Computed values

Within r2SCAN meta-GGA, Y6Ir17 (P-6m2, No. 187) is found to have a heat of formation of -0.66 eV/atom.
Within r2SCAN meta-GGA, HgCdNb2O7 (Ima2) is found to have a heat of formation of -2.19 eV/atom.
Experimentally, Mg3CdTe4 (alloy, F-43m) has a band gap of 2.8 eV (film). Mg3CdTe4 (P-4m2, No. 115) was studied in HSEsol, where its calculated band gap Eg equals 2.70 eV.
Within r2SCAN meta-GGA, yttrium monoiodide (P-6m2, No. 187) is found to have a net magnetic moment μ of 0.00 μB per atom.
Within r2SCAN meta-GGA, Ce7O12 (R-3) (remark: the magnetic order is undecided) is found to have a site magnetic moment (max.) of 0.58 μ_B, a magnetic polarization J of 0.16 T, a modulus of the electron spin polarization P(EF) of 100 % and an E(lowest non-FM order) − E(FM) of 5 meV per magnetic atom.
MgAg7BeIn23As16Se16 (P1, No. 1) was studied in r2SCAN meta-GGA, where its shear modulus equals 20 GPa and its Young modulus equals 54 GPa.
Within r2SCAN meta-GGA, MgNb8C6As4 (P2/m) is found to have a bulk modulus B of 145 GPa.
YNiF5 (C2/c, No. 15) was studied in r2SCAN+U, where its volume equals 14.3 Å3/atom.
the lutetium oxycarbonate (11-2) surface (C2/c, No. 15) was studied in r2SCAN meta-GGA, where its surface energy σ equals 1.15 J m⁻².
CsCuHfS3 (P21/m) was studied in r2SCAN meta-GGA, where its bulk modulus B equals 41 GPa.
the Ca3NTe (100) surface (Pm-3m, No. 221) was studied in r2SCAN meta-GGA, where its surface energy σ equals 0.25 J m⁻².
MgBe2Se3 (Imm2, No. 44) was studied in r2SCAN+rVV10, where its shear modulus equals 36 GPa and its Young modulus equals 91 GPa.
Within r2SCAN meta-GGA, Li3Mg22ZrGe13 (R3) is found to have a bulk modulus B of 54 GPa.
Hf2N3H2 (R-3m) was studied in rev-vdW-DF2, where its volume equals 10.2 Å3/atom.
Measurements on MgS (Fm-3m) find a bulk modulus of 78.9 GPa (powder, high-pressure equation of state). Within r2SCAN+rVV10, rock-salt magnesium sulfide (Fm-3m, No. 225) is found to have a bulk modulus B of 82 GPa.
PrEr3S6 (P21/m, No. 11) was studied in r2SCAN meta-GGA, where its heat of formation equals -2.42 eV/atom.